| formula | symmetry | observed | method | remark | result |
|---|---|---|---|---|---|
| Sr₃ZrIrO₇ | I4mm | - | HSE06 | - | magnetic moment 0.08 μB/atom |
| PbBi | R$\bar{3}$m | - | WC | - | density of states within about 0.2 eV of the Fermi energy 0.559 states/eV per atom; ⟨v$_F$⟩ 11.43 10⁵ m/s |
| Sn3Ge5 | Pm | - | r2SCAN | - | formation energy from the elements 0.10 eV atom⁻¹ |
| pyrite-type ruthenium ditelluride | - | highest zone-centre phonon 247 cm⁻¹ (single crystal, 80 K, far-infrared reflectance peak) | PBE | without LO-TO splitting | highest phonon wavenumber at q = 0 (without LO–TO splitting) 219 cm^-1 |